{"compound": "SnMnBa", "space_group": "P4/nmm", "method": "r2SCAN+rVV10", "average volume per atom [Å^3/atom]": 31}
{"compound": "BiZnBaBr", "space_group": "R-3m", "method": "r2SCAN meta-GGA", "average volume per atom [Å^3/atom]": 35}
{"compound": "insizwaite (platinum dibismuthide)", "method": "DFT-LDA", "average volume per atom [Å^3/atom]": 25, "experimental value": "volume = 25.09 Å³/atom (diffraction)"}
{"compound": "Ga3InP3Sb", "space_group": "R3m", "method": "HSE06 hybrid DFT", "average volume per atom [Å^3/atom]": 24}
{"compound": "Li3Fr2I4Br", "space_group": "C2/m", "method": "PET-MAD-S 1.6+D3(BJ) (machine-learned potential)", "average volume per atom [Å^3/atom]": 37}
{"compound": "B4N2AsP", "space_group": "Pm", "system": "at 1.5 GPa", "method": "AM05", "average volume per atom [Å^3/atom]": 9}
{"compound": "RbAu3Te2", "space_group": "P-3m1", "method": "r2SCAN meta-GGA", "average volume per atom [Å^3/atom]": 34}
{"compound": "SrSbH", "space_group": "R3m", "method": "r2SCAN meta-GGA", "average volume per atom [Å^3/atom]": 27}